First-principles data

Q: What does r2SCAN meta-GGA give for AgCuNiSn (Pmm2) (remark: doubtful: it relaxed to a cell whose proportions differ from the given one's by over 8%)?
A: The volume per atom is 15 Å³ per atom.

Q: What does GGA-PBEsol give for GaTiTaO6 (P4_2nm)?
A: The volume per atom is 11 Å³ per atom.

Task: estimate the r2SCAN meta-GGA result for Pb6S5Se (C2/m) (at 2 GPa).
Answer: volume per atom 26 Å³ per atom

Q: What does LAK give for Sb (Pm-3m) (at 2 GPa)?
A: The volume per atom is 30 Å³ per atom.
In experiments on Sb (Pm-3m) at ambient pressure, the volume is 31.55 Å³/atom (diffraction).